Computed values

Na2TeO3 [No. 14] by HSE06 → theoretical Eg^dir 4.37 eV, theoretical Eg (with SOC) 4.30 eV
LiCuSi2B12 [No. 12] by HSE06 → theoretical Eg^dir 2.39 eV
CeTeBr [No. 62] by HSE06 → theoretical Eg^dir 2.85 eV
Cs6Cu12ScTi2Mo2ReTe8Se12S4 [Pm] by HSE06 → theoretical Eg^dir 0.56 eV
Ti4WO11 [No. 11] by HSE06 → theoretical Eg^dir 3.47 eV
BaSrCaMoO6 [F-43m] by HSE06 → theoretical Eg^dir 3.50 eV
Sr3BiI3 [No. 221] by HSE06 → theoretical Eg^dir 1.85 eV, theoretical Eg (with SOC) 1.34 eV
PbZr2O6 [No. 14] by HSE06 → theoretical Eg^dir 2.96 eV
pyrochlore Pb2Ta2O7 [Fd-3m] by HSE06 → theoretical Eg^dir 2.65 eV
ordered Sn0.125Ge0.875 [No. 215] by HSE06 → theoretical Eg^dir 0.12 eV, theoretical Eg (with SOC) 0.00 eV, crystallographic density Dx 5.34 g/cm3, signed distance to the hull of all other phases (positive above) 35 meV/atom [lab value: Sn0.125Ge0.875 (alloy, Fd-3m): band gap = 0.49 eV (film, 4 K, photoluminescence peak)]
W2O7 [No. 146] by HSE06 → theoretical Eg^dir 3.66 eV
Hg4CdTeS4 [I-4] by HSE06 → theoretical Eg^dir 0.59 eV, theoretical Eg (with SOC) 0.50 eV